Task: estimate the r2SCAN meta-GGA result for Cr₆Ni₃Pt in Amm2, no. 38 (at 8 GPa).
Answer: volume 11.1 Å³ per atom

Task: estimate the HSE06+D3 result for C₃H₁₂AlN in R3m, no. 160.
Answer: volume 9.4 Å³ per atom

Task: estimate the r2SCAN+D3(BJ) result for InSb₃S₂Te₄ in Pm, no. 6 (-2% biaxial strain in the (001) plane).
Answer: volume 29.3 Å³ per atom

Task: estimate the r2SCAN meta-GGA result for Rb3Cs3Cd6AsP5 in P31m.
Answer: volume 31.8 Å³ per atom

Q: What does r2SCAN meta-GGA give for BaAl₂ZrO₆ in R32, no. 155 (at 3 GPa)?
A: The volume is 10.7 Å³ per atom.

Q: What does DFT (PBEsol) give for Pd₂CuIn₄ in C2/m, no. 12 (at 1 GPa)?
A: The volume is 19.2 Å³ per atom.

Task: estimate the DFT (PBEsol) result for Al4PAsSb2 in Cm (+3% uniaxial strain along [001]).
Answer: volume 25.6 Å³ per atom

Experiment gives unstrained C4H3N3 (Pc) a volume of 10.74 Å³/atom (158 K, diffraction).
Q: What does r2SCAN+D3(BJ) give for C4H3N3 in Pc (+3% uniaxial strain along [001])?
A: The volume is 10.5 Å³ per atom.

Q: What does rev-vdW-DF2 give for Zr₂Pt₂S₃Se₅ in Pm, no. 6?
A: The volume is 22.1 Å³ per atom.

Task: estimate the HSE06 hybrid DFT result for Sr₄ZnCdO₆ in C2/m, no. 12 (at 4 GPa).
Answer: volume 15.1 Å³ per atom

Q: What does HSE06 hybrid DFT give for Ga4PAsSb2 in Amm2 (at 1 GPa)?
A: The volume is 24.7 Å³ per atom.

Q: What does PET-OMat-S+D3(BJ) (machine-learned potential) give for inverse perovskite lithium strontium hydride in Pm3̄m, no. 221?
A: The volume is 10.4 Å³ per atom.